DFT results

## ordered MoNi₂Al₁.₅Ga₁.₅ in I4/mmm
MACE-MPA-0 (machine-learned potential) results
lowest ω_opt(Γ) (< 0 if imaginary): -91.59 cm⁻¹

## SiGeCl4 in Pmn21
r2SCAN+D3(BJ) results
atomic volume: 28.5 Å^3/atom

## ordered In₀.₅Al₀.₅P in P4̄m2, +3% biaxial (001) strain at constant perpendicular cell length
ωB97X results
calculated band gap: 6.31 eV
lab value: In0.5Al0.5P (alloy, F-43m): smallest direct gap 2.61 eV (film, 6e+17 carriers per cm³, p-type cladding layer in laser structure, photoreflectance)

## ZnGePSb in Cc
CAM-B3LYP results
atomic volume: 24.0 Å^3/atom

## Li2CrOF5 in Cm
HSE results
remark: without LO-TO splitting
highest phonon wavenumber at q = 0 (without LO–TO splitting): 1052 cm⁻¹

## potassium magnesium rhodium chloride KMgRhCl₆ in P312, keeping the RbMgRhCl₆ lattice
GGA-PBEsol results
lowest ω_opt(Γ) (< 0 if imaginary): 62.25 cm⁻¹
relative permittivity εr (electronic contribution, averaged over directions): 3.120
long-wavelength refractive index n∞ averaged over polarisation directions: 1.766
optical birefringence (extraordinary minus ordinary): -0.231

## SiSeH₂ in Cm, keeping the SiSH₂ lattice
rVV10 results
lowest ω_opt(Γ) (< 0 if imaginary): 98.31 cm⁻¹

## niobium tungsten ruthenium carbide Nb₂W₂RuC₅ in P3m1
r²SCAN results
ρab (phonon-limited, 300 K): 23.58 micro-ohm cm
e-ph resistivity at 300 K (I ∥ c): 434.6 micro-ohm cm
e-ph coupling constant: 0.336
mean free path le of conduction electrons at 300 K: 5.313 nm

## ordered AlP₀.₂Sb₀.₈ in R3m
LAK results
conduction-band effective mass: 0.19 m_e

## SrPbO3 in R-3
GGA-PBEsol results
GH: 36.70 GPa
polycrystalline Young's modulus (Hill): 98.30 GPa
c11: 175.2 GPa
c12: 102.1 GPa
c13: 65.31 GPa

## ordered LaTa₀.₅Nb₀.₅S₄ in C2
PET-MAD-S 1.6 (machine-learned potential) results
GH: 27.46 GPa
polycrystalline Young's modulus (Hill): 72.78 GPa
highest Γ-point phonon frequency of the simulation cell: 429.5 cm⁻¹
Hill-averaged Poisson ratio: 0.325
vL (polycrystal): 4.726 km/s
shear sound speed (polycrystalline): 2.405 km/s

## cesium gold bromide Cs₃AuBr₂ in I4/mmm
GGA-PBEsol results
calculated minimum vertical band gap: 2.696 eV

## ZrVRu₂ intermetallic in P4/mmm
HSE results
lowest ω_opt(Γ) (< 0 if imaginary): 122.2 cm⁻¹

## platinum monosilicide (PtSi) in P4/nmm
GGA-PBEsol results
crystal density: 12.94 g/cm3
average nearest-neighbor distance ⟨dNN⟩: 2.423 Å
length of lattice vector a: 3.403 Å
unit-cell parameter c: 4.946 Å
⟨d⟩ from the Pt site to its 6 NNs: 2.511 Å
lab value: PtSi (orthorhombic, Pnma): density 12.4 g/cm³ (298 K)

## ordered LiHgP₀.₅Sb₀.₅ in R3m
r²SCAN results
D(E) averaged from about 0.2 eV below to about 0.2 eV above EF: 0.065 states/eV per atom

## β-vanadia in P2₁/m, (001) biaxial strain, ε = -1.2%
DD-r2SCANH results
calculated band gap: 3.26 eV
lab value: unstrained V2O5 (orthorhombic alpha-V2O5, Pmmn): optical gap 2.47 eV (powder, UV-Vis absorption)

## PbSiO₄ in P222₁
DD-PBE0 results
calculated minimum vertical band gap: 4.452 eV

## copper tin antimonide CuSnSb₂ in Cmmm
DFT-LDA results
D(E) averaged from about 0.2 eV below to about 0.2 eV above EF: 0.496 states/eV per atom

## In2GeS in I-42d
r2SCAN+SOC results
E_f: -0.36 eV atom⁻¹

## hafnium platinum thallium antimonide Hf₂Pt₂TlSb in I4̄2d, keeping the Hf₂Pt₂AlSb lattice
mTASK results
calculated band gap: 1.19 eV

## aluminum orthoarsenate (AlAsO₄) in Cmmm
PET-OMAD-S (machine-learned potential) results
remark: without LO-TO splitting
highest phonon wavenumber at q = 0 (without LO–TO splitting): 813 cm⁻¹

## potassium tantalum bismuth oxide K₃Ta₂BiO₉ in P3̄m1, (0001) biaxial strain, ε = +2.25%
HISS results
lowest ω_opt(Γ) (< 0 if imaginary): 125.1 cm⁻¹

## Si₃CO₈ in P1
GGA-PBEsol results
remark: doubtful
harmonic mean of the directional hole effective masses: 5.598 m_e

## calcium zinc platinum germanide CaZnPtGe₂ in I4̄m2
GGA-PBEsol results
D(E) averaged from about 0.2 eV below to about 0.2 eV above EF: 0.335 states/eV per atom
isotropically averaged Drude plasma energy: 4.932 eV
basal-plane Drude plasma energy ħω_p: 4.869 eV
c-axis Drude plasma frequency: 5.055 eV
product of resistivity and electron mean free path, averaged over directions: 15.18 10⁻¹⁶ Ω m²
basal-plane ρλ: 15.94 10⁻¹⁶ Ω m²

## rhodium copper telluride RhCuTe₄ in P2/m
GGA-PBEsol results
D(E) averaged from about 0.2 eV below to about 0.2 eV above EF: 0.444 states/eV per atom

## stannite Cu₂HgSnSe₄, applied [001]–[110] shear of +1.5%
GGA-PBEsol results
lowest ω_opt(Γ) (< 0 if imaginary): 36.16 cm⁻¹

## GaAl₃N₃As in Cm
SevenNet-0 (machine-learned potential) results
atomic volume: 13.8 Å^3/atom

## Nb₂TiAu₂ intermetallic in I4/mmm
GGA-PBEsol results
atomic volume: 17.0 Å^3/atom

## Pt₂ZnGa₂ intermetallic in P3̄m1
MS0 results
D(E) averaged from about 0.2 eV below to about 0.2 eV above EF: 0.285 states/eV per atom

## Na₂SiSO₆ in R3
HSE06+BSE results
lowest direct exciton binding energy: 1.931 eV
lowest optically allowed excitonic transition energy: 5.420 eV
589 nm refractive index with excitonic contributions included: 1.726

## ordered Ti₀.₅Zr₀.₅NbSi in I4mm
N12 results
atomic volume: 16.9 Å^3/atom

## Ba2Mg3Si in R-3m
HSE results
remark: without LO-TO splitting
highest phonon wavenumber at q = 0 (without LO–TO splitting): 276 cm⁻¹